Computed values

Within HSE06, Sn$_4$In$_2$Pd$_3$Ni$_3$ (Imm2, #44) is found to have an energy of formation of -0.46 eV per atom.
Within vdW-DF2, Mg$_6$S$_5$Te (Cm, #8) (remark: doubtful: it includes the strain energy of another functional's geometry) is found to have an energy of formation of -1.61 eV per atom.
Within PET-OMat-S (machine-learned potential), Co$_2$Si$_3$ (P$\bar{3}$m1, #164) is found to have an energy of formation of -0.46 eV per atom.
Within optB88-vdW, GaSc$_4$N$_5$ (Immm, #71) (remark: doubtful: it includes the strain energy of another functional's geometry) is found to have an energy of formation of -1.82 eV per atom.
When InN (wurtzite, P63mc) is measured, the formation enthalpy is -19.3 kJ/mol. Within HSE06, InN (P$\bar{6}$m2, #187) is found to have an energy of formation of 0.70 eV per atom.
Within PBEsol, Zr4Ru (I4/m) is found to have an energy of formation of -0.26 eV per atom.
Within r²SCAN+rVV10, Cu$_6$AuGe (P$\bar{6}$m2, #187) is found to have an energy of formation of -0.02 eV per atom.
Within r²SCAN, CdMgGe$_2$As$_4$ (I$\bar{4}$, #82) (remark: doubtful: it includes the strain energy of another functional's geometry) is found to have an energy of formation of -0.26 eV per atom.
SnGe3S2Se6 (Pm) was studied in HSE06+D3(BJ), where its energy of formation equals -0.28 eV per atom.
Al$_2$CuRu (Fm$\bar{3}$m, #225) was studied in WC, where its energy of formation equals -0.43 eV per atom.
Within PBEsol, Mg2AsN3 (Cmc21) is found to have an energy of formation of -0.57 eV per atom.
Within r²SCAN+SOC, Ti3WC3N (R3m) (remark: doubtful: it includes the strain energy of another functional's geometry) is found to have an energy of formation of -1.03 eV per atom.
Cs2Na3H5 (C2/m) was studied in PBEsol, where its energy of formation equals -0.19 eV per atom.
Within OFR2, Sb$_2$GaP$_3$ (R3, #146) is found to have an energy of formation of 0.17 eV per atom.
Experimentally, V2MgO6 (C2/m) has a formation enthalpy of -2200 kJ/mol (298 K, Kubaschewski's thermochemical tables). Within r²SCAN, V$_2$MgO$_6$ (C2/m, #12) is found to have an energy of formation of -2.66 eV per atom.
Cu$_2$Ni$_2$Ge (P$\bar{3}$m1, #164) was studied in HSE06 (remark: doubtful: it includes the strain energy of another functional's geometry), where its energy of formation equals 0.03 eV per atom.
HfGeO$_4$ (C222$_1$, #20) was studied in MACE-MPA-0 (machine-learned potential), where its energy of formation equals -2.61 eV per atom.
AgIn2AsS2 (I-4m2) was studied in SCAN (remark: doubtful: it includes the strain energy of another functional's geometry), where its energy of formation equals -0.45 eV per atom.
Within LDA, RhV (Cmmm, #65) is found to have an energy of formation of -0.41 eV per atom.
Within r²SCAN, Ti$_6$N (P$\bar{3}$1m, #162) is found to have an energy of formation of -0.62 eV per atom.
Cu$_8$Ni$_2$IrCo (I4/mmm, #139) was studied in optPBE-vdW, where its energy of formation equals 0.06 eV per atom.
AlIr$_2$Nb (Fm$\bar{3}$m, #225) was studied in RPA@r²SCAN, where its energy of formation equals -0.53 eV per atom.
PbBaSe$_3$ (C2/m, #12) was studied in r²SCAN, where its energy of formation equals -1.06 eV per atom.
Nb$_2$Ca$_3$O$_8$ (C2/m, #12) was studied in N12, where its energy of formation equals -2.85 eV per atom.
ScPtCuZn (F-43m) was studied in r²SCAN, where its energy of formation equals -0.67 eV per atom.
Within RPA@r²SCAN, SnCaF$_6$ (P312, #149) is found to have an energy of formation of -3.23 eV per atom.
Ga$_3$BP$_3$Sb (Amm2, #38) was studied in r²SCAN, where its energy of formation equals -0.28 eV per atom.
Within HSE06, Al$_2$LiKSi$_2$ (P4mm, #99) (remark: doubtful: it includes the strain energy of another functional's geometry) is found to have an energy of formation of -0.11 eV per atom.
Within BLYP, Hg$_4$CdS$_5$ (Imm2, #44) (remark: doubtful: it includes the strain energy of another functional's geometry) is found to have an energy of formation of -0.30 eV per atom.
Pb$_3$Si$_4$ (R$\bar{3}$m, #166) was studied in r²SCAN, where its energy of formation equals 0.37 eV per atom.
Within r²SCAN, In$_3$PAsSb (Imm2, #44) is found to have an energy of formation of -0.30 eV per atom.
Ga$_3$In$_2$N$_5$ (I$\bar{4}$m2, #119) was studied in HSE06, where its energy of formation equals -0.25 eV per atom.